First-principles data

SiC2N4 (No. 224) ((001) biaxial strain, ε = +3%) was studied in vdW-DF2, where its volume per atom equals 21.0 Å^3/atom.
Within r2SCAN+rVV10, C4H8N10O8 (No. 2) ((010) biaxial strain, ε = -0.8%) is found to have a volume per atom of 9.2 Å^3/atom. As measured, unstrained C4H8N10O8 (P-1) has a volume of 9.79 Å³/atom (296 K, diffraction).
Al3B3N3SbP2 (No. 157) ((0001) biaxial strain, ε = +1.5%) was studied in SCAN, where its volume per atom equals 12.6 Å^3/atom.
MgPb4S5 (No. 166) was studied in DFT-r2SCAN, where its volume per atom equals 24.8 Å^3/atom.
HBr phase III ((001) biaxial strain, ε = -2.4%) was studied in MACE-MPA-0+D3(BJ) (machine-learned potential), where its volume per atom equals 23.2 Å^3/atom. Experiment gives unstrained HBr (Cmc21) a volume of 23.36 Å³/atom (diffraction).
Within r2SCAN+D3(BJ), C4TeS5 (Pc) (at 2 GPa) is found to have a volume per atom of 18.2 Å^3/atom.
Within WC, Pd2AuSn (No. 123) is found to have a volume per atom of 16.6 Å^3/atom.
Sc6IrTeSe (No. 190) was studied in PET-MAD-S 1.6 (machine-learned potential), where its volume per atom equals 21.1 Å^3/atom.
Sc2CoAs (Amm2) (-2.4% biaxial strain in the (010) plane) was studied in DFT-HSE06, where its volume per atom equals 16.7 Å^3/atom.
ordered Hg0.75Zn0.25S0.5Se0.5 (No. 156) was studied in Stillinger-Weber (force field), where its volume per atom equals 25.1 Å^3/atom.
MoCr4Al (No. 216) (under uniaxial strain of +1.5% in the [110] direction) was studied in DFT-HSE06, where its volume per atom equals 12.5 Å^3/atom.
Within DFT-r2SCAN, Cu2ZnGeTe4 (I-4) is found to have a volume per atom of 27.2 Å^3/atom.